Computed values

Task: estimate the r²SCAN result for Pt$_{2}$Cs$_{4}$S$_{2}$TeSe (Cm, No. 8).
Answer: shortest Se–neighbor distance in the first coordination shell 2.492 angstrom and largest Se–ligand distance in the first coordination shell 2.497 angstrom

Q: What does PET-OMat-S (machine-learned potential) give for AlW$_{2}$MoN$_{4}$ (P3m1, No. 156) (remark: without LO-TO splitting)?
A: The maximum zone-center phonon frequency (no LO-TO splitting) is 903 cm-1.

Q: What does SG4 give for NiZrGe half-Heusler (biaxial ε$_{∥}$ = +3%, (001) plane)?
A: The theoretical VBM–CBM gap is 0.42 eV.

Task: estimate the GGA-PBEsol result for Co$_{2}$MoHf$_{2}$Ta (Fmm2, No. 42).
Answer: electrical resistivity at 300 K 88.8 micro-ohm cm

Q: What does HSE give for AgLiAu$_{6}$ (Cmmm, No. 65) (uniaxial [010] strain of -0.75%)?
A: The average DOS within approximately ±0.2 eV of the Fermi level is 0.237 states/eV per atom, the strain energy is 0.115 meV/atom and the uniaxial stress (+ tensile, − compressive) is -0.387 GPa.

Task: estimate the GW (G0W0 from HSE06) result for AlInB$_{2}$P$_{4}$ (Pmm2, No. 25) (at p = 10 GPa).
Answer: theoretical minimum vertical band gap 1.161 eV

In the lab, In2O3 (Ia-3) shows an optical gap of 3.75 eV (direct, undoped).
Task: estimate the r2SCAN+SOC result for In$_{2}$O$_{3}$ (P6$_{3}$/mmc, No. 194).
Answer: theoretical minimum vertical band gap 1.661 eV

Q: What does DFT-LDA give for Zr2TiPtSi4 (Pm) (remark: doubtful: it includes the strain energy of another functional's geometry)?
A: The enthalpy of formation is -0.76 eV/atom.

Q: What does PET-MAD-S 1.6+D3(BJ) (machine-learned potential) give for Al$_{5}$N$_{2}$P$_{3}$ (R3m, No. 160)?
A: The lowest zone-centre optic mode frequency (negative when imaginary) is 82.03 cm-1.

Q: What does HSE give for Zn$_{4}$CdS$_{3}$Te$_{2}$ (R3m, No. 160) (at p = 1 GPa)?
A: The volume per atom is 24.2 Å³/atom.

Q: What does SevenNet-0 (machine-learned potential) give for Li$_{2}$GeSe$_{2}$Te (Imm2, No. 44) (biaxial ε$_{∥}$ = -1.5%, (001) plane)?
A: The strain energy is 1.011 meV/atom and the average in-plane stress (tensile positive) is -0.411 GPa.

Task: estimate the r2SCAN+D3(BJ) result for BaSr3Mg2As2P2 (Cm).
Answer: reciprocal of the direction-averaged inverse hole effective mass 0.522 mₑ

Q: What does r2SCAN+SOC give for CuAu$_{2}$Pt$_{3}$ (P$\bar{3}$m1, No. 164) (uniaxial [1$\bar{1}$00] strain of -0.5%)?
A: The average DOS within approximately ±0.2 eV of the Fermi level is 0.489 states/eV per atom.

Q: What does GGA-PBEsol give for CuAuAgIn (I-4m2) (on the lattice of PdAuAgIn) (remark: without LO-TO splitting)?
A: The maximum zone-center phonon frequency (no LO-TO splitting) is 154 cm-1.

Q: What does SCAN+rVV10 give for BiSb$_{3}$Se$_{6}$ (Pm, No. 6)?
A: The volume per atom is 27.7 Å³/atom.

Q: What does r²SCAN give for Ag2 S1 Se1 Sn1 Te1 (No. 9)?
A: The enthalpy of formation is -0.25 eV/atom.

Q: What does GGA-PBEsol give for A15 AuV$_{3}$ (Pm$\bar{3}$n, No. 223) (biaxial ε$_{∥}$ = +1.2%, (001) plane)?
A: The lowest zone-centre optic mode frequency (negative when imaginary) is 78.43 cm-1.

Q: What does MACE-MPA-0 (machine-learned potential) give for Al$_{2}$VHf$_{3}$C$_{2}$ (P3m1, No. 156)?
A: The c$_{44}$ is 91.74 GPa, the ν (Hill average) is 0.244, the longitudinal acoustic velocity (polycrystalline average) is 5.468 km s⁻¹, the S-wave velocity of the polycrystalline material is 3.183 km s⁻¹ and the θ$_{D}$ from the mean sound velocity is 421.8 K.

Task: estimate the rev-vdW-DF2 result for BiAu$_{6}$In$_{3}$Sb$_{2}$ (P1, No. 1) (remark: doubtful: it includes the strain energy of another functional's geometry).
Answer: excess enthalpy over a mechanical mixture of Pm InAu$_{2}$Sb and Pm InAu$_{2}$Bi 1.899 meV/atom

Q: What does HSE give for La6MnZnN2 (I4/mmm) (+2.4% biaxial strain in the (110) plane, other dimensions held)?
A: The average DOS within approximately ±0.2 eV of the Fermi level is 0.559 states/eV per atom, the electron spin polarization in an energy window around E$_{F}$ is -32.67 % and the highest spin moment of any atom is 4.906 μB.

Q: What does r²SCAN give for BeZn2STeSe (C2)?
A: The lowest zone-centre optic mode frequency (negative when imaginary) is 63.02 cm-1, the mean high-frequency relative permittivity is 6.413 and the orientationally averaged refractive index in the long-wavelength limit is 2.532.

Q: What does r²SCAN give for half-Heusler IrTiAs (remark: without LO-TO splitting)?
A: The maximum zone-center phonon frequency (no LO-TO splitting) is 259 cm-1.

Task: estimate the AK13 result for SbGa$_{3}$Se$_{4}$S$_{2}$ (Cm, No. 8).
Answer: theoretical VBM–CBM gap 1.56 eV

Task: estimate the SevenNet-l3i5 (machine-learned potential) result for AlGaPd$_{2}$Ag$_{4}$ (P$\bar{6}$m2, No. 187).
Answer: volume per atom 17.7 Å³/atom

Task: estimate the GGA-PBEsol result for Zn$_{2}$Mg$_{2}$SeTe$_{3}$ (Cm, No. 8).
Answer: theoretical minimum vertical band gap 1.249 eV

Task: estimate the optB88-vdW result for TiNbSe4 (P2/m).
Answer: lowest zone-centre optic mode frequency (negative when imaginary) 100.5 cm-1

Task: estimate the HSEsol result for SrN$_{2}$ (C2/c, No. 15).
Answer: theoretical VBM–CBM gap 0.00 eV

Task: estimate the r²SCAN result for HfLu$_{2}$O$_{5}$ (Cmcm, No. 63).
Answer: enthalpy of formation -3.82 eV/atom

Measurements on TiO (Fm-3m) find a volume of 9.11 Å³/atom (diffraction).
Q: What does rSCAN give for TiO (P-62m)?
A: The volume per atom is 10.3 Å³/atom.

Task: estimate the r²SCAN result for GaAl5P5As (Cm) (+2% biaxial strain in the (001) plane).
Answer: volume per atom 21.5 Å³/atom

Q: What does GGA-PBEsol give for ScCa$_{2}$IO$_{6}$ (R3, No. 146)?
A: The lowest zone-centre optic mode frequency (negative when imaginary) is 137.3 cm-1, the mean high-frequency relative permittivity is 5.506, the orientationally averaged refractive index in the long-wavelength limit is 2.346 and the linear birefringence (e-ray index minus o-ray index) is -0.027.

Task: estimate the r2SCAN+D3(BJ) result for PtTi$_{2}$S$_{3}$Se$_{3}$ (P3m1, No. 156) (same cell size and shape as Sn$_{2}$PtS$_{3}$Se$_{3}$).
Answer: lowest zone-centre optic mode frequency (negative when imaginary) 18.14 cm-1